Crystal & Space group & System & Theory & Result & measured \\
\hline
Li2AlF5 & Cmcm, No. 63 & - & DFT-HSE06 & computed band gap Eg 10.03 eV & - \\
Ni9V2O12 & C2/m, No. 12 & start: r²SCAN & spin-polarised G₀W₀@r2SCAN & r²SCAN-based G₀W₀ offset of the lowest unoccupied d level above the conduction band edge 0.00 eV & - \\
Rh4CuIn5 & P4/m, No. 83 & (310) slab & r2SCAN+rVV10 & surface energy γ 1.32 J m-2 & - \\
tricalcium tungstate & P21/c, No. 14 & - & r2SCAN+rVV10 & V/N 12.7 Å3/atom & volume 12.91 Å³/atom (diffraction) \\
Cs3SeS4 & P-1, No. 2 & - & r2SCAN+rVV10 & G-modulus 5 GPa; tensile modulus 13 GPa & - \\
CaSn2Te3 & Immm & neutral Ca vacancy & DFT-r2SCAN & ΔM_tot per vacancy 0.00 μB & - \\
Hf2W3Re & R-3m, No. 166 & (10-11) slab & DFT-r2SCAN & work function 3.07 eV & - \\
cotunnite-type stannous chloride & - & (102) slab & r2SCAN+rVV10 & surface energy γ 0.22 J m-2 & - \\
GdHO & F-43m & - & DFT-HSE06 & computed band gap Eg 4.69 eV & - \\
Hf2AlN MAX phase & - & (10-12) slab & DFT-r2SCAN & surface energy γ 1.99 J m-2 & - \\
Ni2Cu5Sn6Bi2 & P-3m1 & - & DFT-r2SCAN & heat of formation -0.01 eV atom⁻¹ & - \\
RhPtAs4 & P21/c, No. 14 & slab: large & DFT-r2SCAN & adsorption energy E_ads of O at the r2SCAN level 1.20 eV; ΔE_OH* (r2SCAN) -0.27 eV; atomic oxygen adsorption energy minus OH adsorption energy from the r²SCAN meta-GGA 1.47 eV & - \\
RbCu2Br3 & Pnma, No. 62 & - & r2SCAN+rVV10 & theoretical density 4.65 g/cm3; energy above the convex hull of competing phases 4 meV per atom; E_coh per atom 3.15 eV atom⁻¹ & - \\
VMoC & Pnma, No. 62 & - & DFT-r2SCAN & bulk elastic modulus 265 GPa & - \\
Zr2Ti3N6 & C2/m & - & DFT-PBEsol & net spin moment 0.00 μB/atom & - \\
Sn2OI2 & C2/m, No. 12 & - & HSE06+D3 & computed min. direct gap 1.90 eV; computed band gap with SOC 1.71 eV; theoretical density 5.57 g/cm3; energy above the convex hull of competing phases 38 meV per atom & - \\